LAK run on KBiSn₂O₆ (Fm3̄m, no. 225) (remark: doubtful) finished: hole mass (harmonic mean over directions) = 1.321 m_e
DFT-PBE run on InVCSn (P3m1, no. 156), at 0.5 GPa finished: theoretical band gap = 0.0 eV
DFT-PBE run on HgBi₂ (P6/mmm, no. 191) finished: elastic Debye temperature = 114.7 K
SCAN run on ZrNbMn (Imma) finished: net magnetic moment = 0.3 μB/atom
HSE06@PBE run on thallium thiogallate, free-standing 2D crystal, +2% biaxial strain in its plane (remark: doubtful) finished: electron affinity = 5.3 eV
DFT-PBEsol run on ordered InP₀.₂₅As₀.₅Sb₀.₂₅ (Pm, no. 6) finished: lowest optical phonon at the zone centre (negative if imaginary) = 32.30 cm⁻¹
WC run on ZnPbPAs (R3m, no. 160), on the lattice of ZnSnPAs finished: density of states within about 0.2 eV of the Fermi level = 0.159 states/eV per atom, mean Fermi velocity = 4.991 10⁵ m/s
DFT (LDA) run on body-centered cubic vanadium metal finished: elastic constant C44 = 7.80 GPa; vs measured: C44 43.2 GPa (bcc, 298 K)
DFT-PBEsol run on GaAlO₃ (R3c, no. 161), -0.75% biaxial strain in the (0001) plane finished: lattice constant a = 4.854 Å, lattice constant c = 13.27 Å, density = 5.327 g/cm³, mean distance to the nearest neighbour = 1.877 Å, shortest distance from O to its first shell of neighbours = 1.869 Å, longest distance from O to its first shell of neighbours = 2.087 Å
GLLB-SC run on ordered GeS₀.₂₅Se₀.₂₅Te₀.₅ (Pm, no. 6), +3.38% shear strain between [100] and [010] finished: hole mass (harmonic mean over directions) = 0.206 m_e
DFT-PBEsol run on Cs₂InAgCl₆ double perovskite (Fm3̄m, no. 225) finished: density = 4.162 g/cm³, mean distance to the nearest neighbour = 2.773 Å, lattice constant a = 10.38 Å, mean distance from the In site to its 6 nearest neighbours = 2.532 Å; vs measured: a = 10.469 Å (213 K, diffraction)
GW (G₀W₀@PBE) run on TaVO₅ (Pm, no. 6), at 20 GPa finished: theoretical smallest direct gap = 2.821 eV